{"formula": "Bi6S2Te7", "sg": "C2/m", "case": "(100) plane strained biaxially by -4.5%", "xc": "GW (G₀W₀@r²SCAN)", "theoretical smallest direct gap [eV]": 1.002}
{"formula": "carbon tetrafluoride (CF4)", "sg": "C2/c", "case": "under 8 GPa pressure", "xc": "r²SCAN+D3(BJ)-ATM", "theoretical smallest direct gap [eV]": 11.53}
{"formula": "copper indium gallium oxide (Cu2InGaO4)", "sg": "P-6m2", "xc": "DFT (LDA)", "theoretical smallest direct gap [eV]": 1.057}
{"formula": "Ag2C2N2TeSe", "sg": "P3m1", "xc": "AM05", "theoretical smallest direct gap [eV]": 1.498}
{"formula": "tin(II) bromide (SnBr2)", "sg": "Pnma", "case": "uniaxially strained by +3% along [001], zero transverse strain", "xc": "r²SCAN+rVV10", "theoretical smallest direct gap [eV]": 2.739, "measured": "unstrained SnBr2 (Pnma): band gap 3.5 eV (single crystal, 300 K, optical absorption)"}
{"formula": "calcium thioaluminate (CaAl2S4)", "sg": "I422", "xc": "HSEsol", "theoretical smallest direct gap [eV]": 4.651, "measured": "CaAl2S4 (Fddd): optical gap 4.83 eV (at 13 K, by optical absorption, on a single crystal)"}
{"formula": "Ca2NbN3", "sg": "C2/c", "xc": "B1WC", "theoretical smallest direct gap [eV]": 3.544}
{"formula": "Cs4Ag2AsSb", "sg": "Amm2", "xc": "DFT-HSE06", "theoretical smallest direct gap [eV]": 1.658}